Formula  Space group  Case  Method  Remark  Calculated band gap [eV]  experiment
cupric oxide (CuO)  Fm-3m  -  HSE06+D3(BJ)  -  0.0  -
SrMg2Si2  I4/mmm  in the BaMg2Si2 lattice  WC  -  0.0  -
β-HfMo2O8  C2/c  -2% biaxial strain in the (001) plane  DFT-HSE06  -  4.5  -
ordered Mg0.5Zn0.5Sr  Fm-3m  in the MgLa2Zn lattice  HISS  -  0.0  -
BaMg2Zn2  C2/m  -  DFT-HSE06  -  0.0  -
NbIr3  P63/mmc  in the WIr3 lattice  DFT (LDA)  -  0.0  -
Heusler MgSnNi2  -  -  DFT-PBEsol  -  0.0  -
InGa4N4Sb  Cm  -  DFT-HSE06  -  0.0  -
TiAu4Al  Cmmm  -  TM  -  0.0  -
CaBi2HfO6  R3  (0001) biaxial strain, ε = -2.4%  DFT (LDA)  -  3.2  -
TiNbMoGa  P4mm  -  MS0  -  0.0  -
NbZr3C4  Pmmm  on the lattice of NbTi3C4  DFT (LDA)  -  0.0  -
BeCdSeTe  Pmm2  (100) biaxial strain, ε = +1%  DFT-HSE06  -  1.7  -
Y4FeRuNi2  I4/mmm  (110) biaxial strain, ε = -0.75%  r²SCAN+rVV10  -  0.0  -
Ti2AlSi  P4/mmm  -  DFT-r2SCAN  -  0.0  -
D022 tantalum trialuminide  -  shear strain of +2.25% between the [100] and [001] directions  DFT (LDA)  -  0.0  unstrained TaAl3 (I4/mmm): band gap = 0 eV (metallic, no gap)
PbAt2  P63mc  under uniaxial strain of +2.4% in the [11-20] direction  CAM-B3LYP  -  4.5  -
Mg4VO5  I4/m  -  DFT-HSE06  not the ground state  2.7  -
Sn6SiO8  F-43m  at 10 GPa  DFT-r2SCAN  -  0.7  -
LuBr2Cl  P1  -  DD-r²SCANH  -  6.7  -
ScYO3  R-3  on the lattice of ScInO3  TASK  -  5.9  ScYO3 (phase not stated): band gap = 5.8 eV (film, co-sputtered on Ge)
zinc-blende beryllium selenide  -  -  DD-RSH-CAM  -  3.9  band gap = 4.2 eV
Sb2S2Se  R-3m  -2.25% biaxial strain in the (0001) plane, other dimensions held  rVV10  -  0.2  Sb2S2Se (alloy, Pnma): band gap = 1.42 eV (film, optical transmission)
Fr2NaGaCl3F3  Fmm2  -  r²SCANh  -  5.0  -